DFT results

compound, space group, case, theory, remark, result, experiment
ordered NaCl₀.₆I₀.₄, C2/m, (001) plane strained biaxially by +0.5%, DFT (PBE), -, electron effective mass 0.35 mₑ, -
SnWSe₄, P6̄m2, -, rev-vdW-DF2, -, crystal density 7.416 g/cc; average nearest-neighbor distance 2.652 Å; cell length a 3.508 Å; c-axis lattice parameter 12.99 Å; ⟨d⟩ from the Se site to its 3 NNs 2.652 Å, -
Li2YBiS4, C2/m, -, SevenNet-l3i5+D3(BJ) (machine-learned potential), -, mean atomic volume 20 A^3/atom, -
Cs₂SnI₆ double perovskite, -, -1% axial strain in the [001] direction, DFT (PBEsol), -, E_strained − E_unstrained 0.069 meV/atom; applied uniaxial stress (σ > 0 for tension) -0.071 GPa, -
PbF₂, Fm3̄m, -, PET-MAD-S 1.6 (machine-learned potential), -, mean atomic volume 17 A^3/atom, volume = 17.46 Å³/atom (diffraction)
Ba₂PbO₄, Pbam, -, MACE-MPA-0 (machine-learned potential), -, mean atomic volume 19 A^3/atom, Ba2PbO4 (I4/mmm): volume = 17.53 Å³/atom (diffraction)
ScYGaN₃, Cm, -, DFT (PBEsol), -, mean atomic volume 14 A^3/atom, -
ordered Hf₀.₂₅Zr₀.₇₅O₂, P4̄m2, -, mBJ, -, calculated band gap 5.2 eV, -
ordered Sn₀.₅Si₀.₅O₂, C2, -0.8% axial strain in the [010] direction, SevenNet-0 (machine-learned potential), -, mean atomic volume 19 A^3/atom, -
HfZr₃CN₃, Amm2, "[001] axis strained by -3.6%, remaining dimensions unchanged", DFT (PBEsol), -, electronic DOS in a window of about ±0.2 eV centered on the Fermi energy 0.254 states/eV per atom; E_strained − E_unstrained 32.71 meV/atom; applied uniaxial stress (σ > 0 for tension) -26.06 GPa, -
MoS₂, -, two-dimensional (2D) nanosheet, rev-vdW-DF2, -, calculated band gap 1.7 eV, -
ordered Zr₀.₅Ti₀.₅SeTe, -, "two-dimensional (2D) nanosheet, both in-plane lattice constants changed by +0.75%", PW91, doubtful, work function φ 5.0 eV, -
ordered PbHf₀.₅Zr₀.₅O₃, P4/mmm, -, DFT (PBE), -, calculated band gap 2.4 eV, -
ordered Mg₀.₅Zn₀.₅O, R3m, -, DFT (PBEsol), -, minimum optical phonon frequency ω_min at the Γ point (imaginary modes negative) 117.1 1/cm, -
GaVCGe, P3m1, at a pressure of 1.5 GPa, PET-OMat-S (machine-learned potential), -, mean atomic volume 15 A^3/atom, -
Ba2MnCrO6, P4/mmm, -, revPBE, -, net spin moment 0.5 Bohr magnetons per atom, -